Simulation summary

| Crystal | Space group | System | Functional | Calculated minimum direct band gap [eV] | measured |
|---|---|---|---|---|---|
| CNa4S6Si | C2 | - | PBE0@PBE | 3.521 | - |
| S3Se5W4 | P3m1 | - | DFT-LDA | 0.968 | - |
| LiNbO3-type MgO3Si | - | [0001] axis strained uniaxially by +3% | GW (G0W0 from PBE) | 7.290 | unstrained MgO3Si (enstatite, Pbca): band gap 8.8 eV (300 K, normal-incidence specular reflectance) |
| 2H-S2Sn | P-3m1 | - | GW (G0W0 from LDA) | 2.570 | smallest direct gap 2.88 eV (CdI2 type (C6), direct transition, optical absorption) |
| CdSe2Zn | P-4m2 | - | mBJ+SOC | 2.023 | CdSe2Zn (alloy, F-43m): band gap 2.1 eV (experimental value quoted from Adachi's 2009 compilation) |
| AsGa | - | at 3 GPa | HSE06 hybrid DFT | 1.619 | AsGa (F-43m) at ambient pressure: band gap 1.43 eV (bulk) |
| InGaAl2O6 | Cm | - | HSE06@PBE | 3.893 | - |
| Ba2LaNbO6 | C2/m | +0.75% biaxial strain in the (010) plane | DFT (PBEsol) | 3.241 | - |
| CaHf2O6Sr | Fm-3m | - | DFT (PBEsol) | 3.681 | - |
| MoSSe | P-6m2 | biaxial ε_∥ = -1%, (0001) plane | PBE0 | 2.124 | - |
| HfS4Ti | P-3m1 | +2.4% uniaxial deformation along [0001], cell otherwise fixed | optB88-vdW | 0.539 | - |
| Ag2NbO6Ta | R3 | - | DFT (PBE) | 1.747 | - |
| ZnAl2O4 spinel | Fd-3m | +1.2% biaxial strain in the (001) plane | HSE06@PBE | 5.894 | - |
| wurtzite BN | - | [0001] axis strained uniaxially by +2% | PBE0@PBE | 10.28 | BN (hexagonal layered, P63/mmc): smallest direct gap 6.36 eV (film, 300 K, photocurrent excitation spectroscopy) |
| S3W | P-42_1m | - | PBE+D3(BJ) | 1.124 | - |
| 2H delafossite CuGaO2 | - | - | PW91 | 1.713 | CuGaO2 (Pna21): band gap 1.47 eV (powder, diffuse reflectance absorption edge) |
| Ga4SSe2Te | P3m1 | [11-20] axis strained uniaxially by +0.5% | PBE0@PBE | 1.663 | - |
| zinc-blende CdTe | F-43m | - | GW (G0W0 from LDA) | 1.147 | band gap 1.5 eV (zinc blende) |
| CdMgO3Zn | P3m1 | biaxial ε_∥ = -1%, (0001) plane | DFT (PBE) | 1.188 | - |
| MgGa2O4 | R3m | - | DFT-LDA | 2.268 | - |
| PtS2 | P-3m1 | -1.6% biaxial strain in the (0001) plane | PBE+SOC | 0.716 | - |
| CGe | P6_3/mmc | at 1.5 GPa | PBE0 | 1.603 | - |
| O6Pb2TiZr | Imm2 | - | revPBE | 2.837 | - |
| SrHfS3 | P3m1 | - | GW (G0W0 from PBE) | 2.692 | - |